monoclinic Ni₂GaP (P2₁/c), (001) facet, 7.8 Å slab; r²SCAN+rVV10; vacuum work function: 4.76 eV
SrAuAs (P-6m2), (11-20) surface, 8.8 Å film; HSE12s (remark: doubtful: this k-mesh is coarse for a metal); ionization potential: 3.56 eV
tetragonal ScTi₄Rh₅ (P4/mmm); DFT (LDA); D(E) averaged from about 0.2 eV below to about 0.2 eV above EF: 1.084 states/eV per atom
rhombohedral Sr₄CaAl₉ (R-3m), Ga at the Al position (site 1 of 3), 11.1% Ga doping; optB88-vdW; D(E) averaged from about 0.4 eV below to about 0.4 eV above EF: 0.462 states/eV per atom
tetragonal SrTa₂Nb₂O₆ (P4/mmm), neutral O-site vacancy (3-fold site), cell size N_atoms = 33; DFT-PBEsol; D(E) averaged from about 0.4 eV below to about 0.4 eV above EF: 0.279 states/eV per atom
cubic MgPd₂Ga (Fm-3m); DFT-HSE06; calculated Eg: 0.00 eV
rhombohedral HgZn₂S₂Se (R3m), (11-20) facet, 5.9 Å slab; vdW-DF3-opt1; ionization potential: 6.03 eV
BaYCuSe3 (P21/m), (010) surface, 6.1 Å film; HISS; calculated lowest direct bandgap: 2.229 eV
tetragonal YCo₂Ga₂ (P4/nmm), (100) facet, 8.1 Å slab; TM (remark: doubtful); vacuum work function: 4.05 eV
tetragonal VCuAl (P4/nmm), W at the vanadium position, substitution level 1/8; MACE-MPA-0 (machine-learned potential); ΔE_sub: 0.50 eV
trigonal Sc₂Pt₃Sn (P-3m1), Pb at the Sn position, substitution level 1/6; DFT-HSE06; D(E) averaged from about 0.4 eV below to about 0.4 eV above EF: 0.379 states/eV per atom
tetragonal CoPd₆Zn (P4/mmm), neutral Zn-site vacancy, cell size N_atoms = 32; DFT-PBEsol (remark: doubtful); net spin magnetisation per cell: 12.48 Bohr magnetons
tetragonal Y₄CSn₂ (I4/mmm), (100) facet, 11.8 Å slab; AM05; vacuum work function: 2.75 eV
orthorhombic In₈N₃As₅ (Pmm2), Si at the As position (site 1 of 3), substitution level 1/10; DFT-HSE06; calculated occupied-unoccupied gap: 0.000 eV
rhombohedral HfTi₂C₂ (R-3m), (11-20) facet, 4.7 Å slab; DFT-HSE06; D(E) averaged from about 0.2 eV below to about 0.2 eV above EF: 0.536 states/eV per atom
In6Ga2TeSe7, Hg substituting for In (site 3 of 6) in a sheet, 1 in 12; DFT-HSE06; calculated maximum bandgap in the neighbourhood of the Fermi energy: 1.356 eV; calculated occupied-unoccupied gap: 0.553 eV; net spin magnetisation per cell: 1 Bohr magnetons; maximum site-projected spin moment: 0.118 Bohr magnetons
trigonal Ca₆S₂OCl₆ (P-31m); rVV10; volume per atom: 24.2 Å³/atom
tetragonal ordered Ga₀.₈Al₀.₂Sb (I-4), neutral Sb-site vacancy (next to 4 Ga), cell size N_atoms = 30; DFT-r2SCAN; mean radial shift ⟨Δr⟩ of the defect's first neighbours (negative if inward): -0.281 Å; maximum host-atom displacement Δr_max: 0.283 Å
tetragonal HfPdZn₄ (P4/mmm); DFT-r2SCAN; ΔHf: -0.28 eV per atom
Mg2Zn3S4O (C2); MACE-MPA-0+D3(BJ) (machine-learned potential); bulk modulus: 73 GPa
orthorhombic Sc₂InF₇ (Cmmm); DFT-r2SCAN; volume per atom: 14.4 Å³/atom
monoclinic Ti₈C₃N₄ (C2/m), neutral Ti-site vacancy (next to 3 C and 2 N), 30-atom cell, μi = μi(pure element); DFT-r2SCAN; ΔEf: 5.40 eV
triclinic Sr₂N₂I (P-1); DFT-r2SCAN; a: 4.270 Å; length of lattice vector b: 7.004 Å; lattice parameter c: 8.191 Å
monoclinic MgCdSSe (Cm), (010) facet, 10.4 Å slab; DFT (LDA); ionization potential: 6.14 eV
monoclinic BaSr₃N₂FBr (P2/m); SevenNet-0+D3(BJ) (machine-learned potential); volume per atom: 22.7 Å³/atom
Bi8Te3SeS2 (Pm); r²SCAN+D3(BJ); ρ: 8.130 g/cm^3; nearest-neighbor distance averaged over all atoms: 2.982 Å; a: 7.455 Å; length of lattice vector b: 4.315 Å; lattice parameter c: 14.18 Å; β angle of the conventional unit cell: 100.3 deg
tetragonal Cs₂SeF₂Cl₄ (I4/mmm), Bi at the Se position, substitution level 1/4; DFT-PBEsol; net spin magnetisation per cell: 1 Bohr magnetons; maximum site-projected spin moment: 0.131 Bohr magnetons
hexagonal LaCd₃ (P6₃/mmc); HISS; calculated Eg: 0.00 eV
monoclinic Ba₂SnSiS₆ (C2); HSE06+BSE; exciton binding energy (lowest direct state): 0.540 eV; optical reflectance for 589 nm light: 17.18 %; 589 nm refractive index: 2.416
ZrO2 (P42/nmc); LAK; volume per atom: 11.7 Å³/atom; vs measured: volume 11.16 Å³/atom (diffraction)
orthorhombic ordered Hg₀.₅Zn₀.₅S (Pmc2₁); SevenNet-l3i5 (machine-learned potential); ΔHf: -0.46 eV per atom
rhombohedral TaMo₇ (R-3m), (10-10) facet, 3.9 Å slab; HSE12s; calculated Eg: 0.00 eV